We ran r²SCAN on a 2D slab of O4PbSn3 (remark: doubtful) and found that its ionization energy is 5.0 eV.
We ran GLLB-SC on zirconium(IV) nitride (Fd-3m) and found that its computed smallest direct gap is 2.196 eV. Experiment gives Zr3N4 (cubic (c-Zr3N4), I-43d) a band gap of 1.6 eV.
We ran rev-vdW-DF2 on Cd2IP (P3m1) (remark: without LO-TO splitting) and found that its highest zone-center phonon is 290 cm⁻¹.
We ran MACE-MPA-0 (machine-learned potential) on GeSi13 (Cm) (-3% biaxial strain parallel to (001)) and found that its energy relative to the unstrained cell is 17.77 meV/atom and its mean in-plane stress, positive in tension is -4.672 GPa.
We ran PBE on dicobalt germanide (Pnma) and found that its longest distance from Co to its first shell of neighbours is 2.755 Å.
When GeO8SiSn2 (Pmmm) is calculated with LAK (remark: doubtful: it includes the strain energy of another functional's geometry), the energy relative to the Imm2 order is 16.83 meV/atom.
When C2GeSn3 (P63mc) (-2.25% biaxial strain parallel to (0001)) is calculated with r²SCAN, the lattice constant a is 3.699 Å, the lattice constant c is 19.38 Å, the density is 6.548 g/cm³, the mean distance to the nearest neighbour is 2.260 Å, the shortest distance from Sn to its first shell of neighbours is 2.197 Å and the longest distance from Sn to its first shell of neighbours is 2.243 Å.
We ran mBJ on InN5Sc3Y (I4mm) and found that its hole mass (harmonic mean over directions) is 0.431 m_e.
We ran MS2 on TaV2MoO6 (R3) (remark: doubtful: it includes the strain energy of another functional's geometry) and found that its formation energy is -2.3 eV per atom.
We ran CHGNet 0.3.0 (machine-learned potential) on CoMnS2 (R-3m) (uniaxial strain ε = +1% along [0001]) and found that its volume is 14 Å³ per atom.
We ran r²SCAN+rVV10 on Cr5Se8 (P-3m1) (under 2 GPa pressure) and found that its magnetic moment is 1.1 μB per atom.
When IrNiSi (F-43m) is calculated with SevenNet-l3i5 (machine-learned potential), the volume is 14 Å³ per atom.
We ran PET-OMAD-S+D3(BJ) (machine-learned potential) on scheelite-type NaO4I (I41/a) (-1.5% biaxial strain in the (001) plane) and found that its volume is 14 Å³ per atom. In experiments on unstrained NaO4I (I41/a), the volume is 14.18 Å³/atom (diffraction).
When cubic lead(II) fluoride (under 2.5 GPa pressure) is calculated with PBE+D3(BJ), the lowest optical phonon at the zone centre (negative if imaginary) is 128.3 cm⁻¹, the mean electronic relative permittivity is 3.340, the long-wavelength refractive index (mean over directions) is 1.827 and the birefringence (extraordinary less ordinary index) is 0.000. In experiments on PbF2 (CaF2 type, Fm-3m) at ambient pressure, the refractive index is 1.767 (at 589 nm). In experiments on PbF2 (fluorite, Fm-3m) at ambient pressure, the electronic permittivity is 2.9 (approximate value).
When ScGaN2 (R-3m) is calculated with LDA, the hole mass (harmonic mean over directions) is 0.665 m_e.
When α-beryllium sulfate (under uniaxial strain of -3% in the [110] direction, other dimensions fixed) is calculated with PBEsol, the energy relative to the unstrained cell is 2.799 meV/atom and the uniaxial stress, positive in tension is -1.920 GPa.
When MgO6Zn5 (P3m1) is calculated with PBE, the volume is 12 Å³ per atom.
We ran PBEsol on SrSnPCl (R3m) (remark: doubtful) and found that its electron effective mass is 0.46 electron masses.
When cubic aluminium fluoride (-1% biaxial strain parallel to (001)) is calculated with r²SCAN, the electron effective mass is 0.57 electron masses.
When β-RuTa is calculated with LDA, the density is 15.49 g/cm³, the mean distance to the nearest neighbour is 2.698 Å, the lattice constant a is 3.115 Å and the mean distance from the Ta site to its 8 nearest neighbours is 2.698 Å. Experiment gives it a = 3.187 Å (diffraction). Experiment gives RuTa (L1_0, P4/mmm) a density of 14.83 g/cm³.
When Sn4SiGe3 (P3m1) is calculated with rSCAN (remark: doubtful: it includes the strain energy of another functional's geometry), the formation energy is 0.1 eV per atom.
We ran PET-OMat-S (machine-learned potential) on BC2Ta (P3m1) and found that its lowest optical phonon at the zone centre (negative if imaginary) is -330.4 cm⁻¹.
We ran PET-OMat-S (machine-learned potential) on Al2MnReSi2 (P-4m2) (remark: not the ground state) and found that its lowest optical phonon at the zone centre (negative if imaginary) is 129.8 cm⁻¹.
When Cr2GeSiTe6 (R3) is calculated with revPBE, the magnetic moment is 0.6 μB per atom.
When FeNi2 (I4/mmm) (on the lattice of PtNi2) is calculated with PBE, the computed band gap is 0.0 eV.
When silicon-III is calculated with PBE, the transverse speed of sound in a polycrystal is 4.970 km/s and the elastic Debye temperature is 617.2 K. Experimentally, it has a Debye temperature of 517 K (polycrystal, calorimetric, low-temperature heat capacity). Experimentally, Si (cubic, Fd-3m) has a transverse speed of sound of 5.3 km/s.
When hexagonal La2O2S (P-3m1) (+2.4% biaxial strain in the (11-20) plane, other dimensions held) is calculated with PBEsol (remark: without LO-TO splitting), the highest zone-center phonon is 388 cm⁻¹.
We ran PBE on BrCsI2Sn (P4/mmm) (ε_biax = +2.4% in the (001) plane, all other strains zero) (remark: doubtful) and found that its energy relative to the unstrained cell is 6.509 meV/atom.
We ran PBE on CoFeNiPt (Pmmm) and found that its magnetic moment is 1.4 μB per atom. As measured, Fe0.25Co0.25Ni0.25Pt0.25 (alloy, Fm-3m) has a saturation moment per atom of 1.456 μB (50 K, isothermal magnetization curve).
When GeIrNiSi (Pm) is calculated with PBE, the density of states within about 0.2 eV of the Fermi level is 0.379 states/eV per atom.
We ran EAM (force field) on PtAu (R-3m) and found that its shear modulus (Hill average) is 45.51 GPa, its Young's modulus (Hill average) is 125.7 GPa, its elastic constant C11 is 239.7 GPa, its elastic constant C12 is 130.4 GPa, its elastic constant C13 is 138.3 GPa and its elastic constant C33 is 295.5 GPa.
When Ba2O6PbZr (P4/mmm) (+3% biaxial strain parallel to (001)) is calculated with PBE (remark: doubtful), the energy relative to the unstrained cell is 21.28 meV/atom.